Compound; Symmetry; Case; Theory; Remark; Result; lab value
AuAg2; I4/mmm; +3% biaxial strain in the (001) plane; HSEsol+SOC; -; "N(E) within ~0.2 eV of E_F 0.224 states/eV per atom; mean Fermi speed 12.74 10⁵ m/s; average in-plane stress (σ_xx + σ_yy)/2 (tensile > 0) 3.027 GPa"; -
BaTaNbO6; Cm; -; HSE06; -; calculated band gap E_g 5.17 eV; -
Ga2NbTiAs2; P4mm; -; PBEsol; without LO-TO splitting; maximum zone-center phonon frequency (no LO-TO splitting) 277 1/cm; -
PtMgSi; F-43m; -; LDA; -; atomic volume 17.0 Å³ per atom; -
InAgMg2Ba; I4mm; -; HSE06; -; calculated band gap E_g 0.00 eV; -
TiZrCGe; P-6m2; -; r2SCAN; -; electron-phonon resistivity at 300 K 31.6 micro-ohm cm; -
CaNiSi2; P63/mmc; -; MACE-MPA-0 (machine-learned potential); -; "elastic stiffness coefficient c44 42.76 GPa; Poisson's ratio (Voigt–Reuss–Hill average) 0.274; longitudinal acoustic velocity (polycrystalline average) 6.536 km s⁻¹; polycrystalline transverse sound velocity 3.648 km s⁻¹; θ_D from elastic constants 466.6 K"; -
Mo4ZrNb; F-43m; -; PBEsol; -; atomic volume 17.3 Å³ per atom; -
RuY2Ca; P4/mmm; -; LAK; -; atomic volume 29.7 Å³ per atom; -
Ag7AuSn2Sb2; Fmm2; -; rMS-RPBEl; doubtful: it includes the strain energy of another functional's geometry; excess enthalpy over a mechanical mixture of P4mm Ag4SnSb and P4mm Au4SnSb -3.463 meV/atom; -
beta-NaS; P63/mmc; -; PET-OMat-S (machine-learned potential); -; "average κ_L at 300 K 1.270 W/(m·K); in-plane (⊥ c) lattice thermal conductivity at 300 K 1.437 W/(m·K); κ_L,c(300 K) 0.936 W/(m·K); κ_l,avg (300 K, no isotope scattering) 1.270 W/(m·K)"; -
Pt3K2Te4; Fmmm; -; PET-OMAD-S (machine-learned potential); -; E_f -0.48 eV atom⁻¹; -
AlGa2PSb2; P3m1; +2% biaxial strain in the (10-10) plane; PET-OMat-S (machine-learned potential); -; "energy difference ΔE with respect to the unstrained lattice 6.950 meV/atom; average in-plane stress (σ_xx + σ_yy)/2 (tensile > 0) 2.029 GPa"; -
Cd4Mg3S5Se2; R3m; -; PET-OMAD-S (machine-learned potential); -; atomic volume 24.8 Å³ per atom; -
Ge3Si; P3m1; -2% biaxial strain in the (0001) plane; evGW0@r2SCAN; -; calculated lowest direct bandgap 1.230 eV; -
TiSiC2; P3m1; -; N12; doubtful; ε(0) 24.2; -
TiHfO4; I41/a; -; PBEsol+SOC; -; atomic volume 10.5 Å³ per atom; -
Si7C; Pmm2; -; GFN1-xTB (tight binding); -; atomic volume 18.8 Å³ per atom; -
Ru4ZrMg; F-43m; +3% biaxial strain in the (001) plane; PBEsol; -; lowest zone-center optical phonon frequency (negative if imaginary) 81.79 1/cm; -
Mo2NbTaC3; R3m; -; PET-MAD-S 1.6 (machine-learned potential); -; "elastic stiffness coefficient c44 103.8 GPa; Poisson's ratio (Voigt–Reuss–Hill average) 0.303; longitudinal acoustic velocity (polycrystalline average) 6.340 km s⁻¹; polycrystalline transverse sound velocity 3.372 km s⁻¹; θ_D from elastic constants 492.9 K"; -
In5Ga2P7; R3m; -; PET-OMAD-S (machine-learned potential); -; E_f -0.23 eV atom⁻¹; -
Co4Rh; I4/m; -; BEEF-vdW; -; magnetization M 1.55 Bohr magnetons per atom; -
CrYO3; R-3c; on the lattice of LaCrO3; rVV10+U; -; calculated band gap E_g 1.18 eV; -
Pb5SnPt6; R32; -2.25% biaxial strain in the (0001) plane, other dimensions held; PBEsol; -; lowest zone-center optical phonon frequency (negative if imaginary) 52.28 1/cm; -
ordered Sr0.5Ca0.5SO4; R-3; -; r2SCAN-L; -; hole conductivity effective mass (directional harmonic mean) 2.992 m_e; -
NaK2IBr2; Immm; -; rev-vdW-DF2; doubtful: it includes the strain energy of another functional's geometry; excess enthalpy over a mechanical mixture of Immm K2NaI3 and Immm K2NaBr3 6.319 meV/atom; -
scheelite-type VYO4; -; +2% uniaxial strain along [001], other dimensions held; PBEsol; without LO-TO splitting; maximum zone-center phonon frequency (no LO-TO splitting) 824 1/cm; unstrained VYO4 (I41/a): highest zone-centre phonon = 829 cm⁻¹ (Raman)
MoN; P63/mmc; +0.75% uniaxial strain along [0001]; BEEF-vdW; -; calculated band gap E_g 0.00 eV; unstrained MoN (hexagonal, ordered, P63mc): band gap = 0 eV (a metal, no gap)
La5AuS8; I-4; -; PBEsol; -; average electron effective mass 0.80 m_e; -
TiS2; R3m; on the lattice of TiSe2; HSE06+D3(BJ); -; calculated band gap E_g 0.64 eV; TiS2 (P-3m1): band gap = 0.3 eV (give or take 0.1, an indirect gap, at an unstated temperature, by angle-resolved photoemission, on a nearly stoichiometric sample)
ordered Mo0.5W0.5Si2; Cmmm; on the lattice of MoWGe4; rev-vdW-DF2; -; N(E) within ~0.2 eV of E_F 0.168 states/eV per atom; -
CsLaO2; P63/mmc; -; SCAN+rVV10; -; atomic volume 20.8 Å³ per atom; -